According to MEAM (force field), hcp elemental magnesium in No. 194 (under an applied pressure of 8 GPa) (remark: without LO-TO splitting) has a highest-frequency Γ mode without LO–TO splitting of 324 cm⁻¹. Experiment gives Mg (hcp, P63/mmc) at ambient pressure a highest zone-centre phonon of 7.23 THz (290 K, Γ3+ mode, from force-constant fit to measured phonon data).
According to PET-OMat-S (machine-learned potential), HfZr2NbO8 in No. 121 (remark: without LO-TO splitting) has a highest-frequency Γ mode without LO–TO splitting of 662 cm⁻¹.
At the Stillinger-Weber (force field) level, CdHgZnTe3 in No. 44 (remark: without LO-TO splitting) shows a highest-frequency Γ mode without LO–TO splitting of 258 cm⁻¹.
According to MACE-MPA-0 (machine-learned potential), EuGe2-type calcium disilicide (-0.75% biaxial strain parallel to (11-20)) (remark: without LO-TO splitting) has a highest-frequency Γ mode without LO–TO splitting of 396 cm⁻¹. Experiment gives unstrained CaSi2 (layered Zintl phase, R-3m) a highest zone-centre phonon of 415 cm⁻¹ (powder, Raman spectroscopy).
At the Tersoff (force field) level, wurtzite SiGe in P63mc (+1.2% uniaxial strain along [11-20]) (remark: without LO-TO splitting) shows a highest-frequency Γ mode without LO–TO splitting of 445 cm⁻¹. When Si0.5Ge0.5 (diamond-type random alloy, Fd-3m) is measured, the highest zone-centre phonon is 490 cm⁻¹ (film, 300 K, Raman scattering).
According to MACE-MPA-0+D3(BJ) (machine-learned potential), TiSiO4 in P2 (remark: without LO-TO splitting) has a highest-frequency Γ mode without LO–TO splitting of 1023 cm⁻¹.
At the GFN1-xTB (tight binding) level, Ga3Al4As7 in No. 160 (R3m atomic arrangement with 29% mixed pairs) (remark: without LO-TO splitting) shows a highest-frequency Γ mode without LO–TO splitting of 362 cm⁻¹.
According to GFN1-xTB (tight binding), InAl5P6 in No. 8 (remark: without LO-TO splitting) has a highest-frequency Γ mode without LO–TO splitting of 400 cm⁻¹.
According to MACE-MPA-0 (machine-learned potential), Sn2CGe in No. 31 (remark: without LO-TO splitting) has a highest-frequency Γ mode without LO–TO splitting of 456 cm⁻¹.
At the DFT (r2SCAN) level, barium zinc fluoride in No. 36 (under uniaxial strain of +1% in the [100] direction) (remark: without LO-TO splitting) shows a highest-frequency Γ mode without LO–TO splitting of 491 cm⁻¹.
According to AM05, Al3As2Sb in I-4m2 (remark: without LO-TO splitting) has a highest-frequency Γ mode without LO–TO splitting of 364 cm⁻¹.
At the DFT-LDA level, zinc-blende InAs in F-43m (-1.6% biaxial strain in the (001) plane) (remark: without LO-TO splitting) shows a highest-frequency Γ mode without LO–TO splitting of 220 cm⁻¹. Experiment gives unstrained InAs (zinc blende, F-43m) a highest zone-centre phonon of 218.7 cm⁻¹ (300 K, micro-Raman backscattering).